{"compound": "Ba2ZrSnO6", "space_group": "P4/mmm", "system": "at 8 GPa, started as Amm2", "expt.": "BaZr0.5Sn0.5O3 (alloy, Pm-3m) at ambient pressure: band gap 4.2 eV (UV-vis diffuse reflectance at room temperature)", "method": "DFT (PBEsol)", "computed VBM–CBM gap [eV]": 3.90}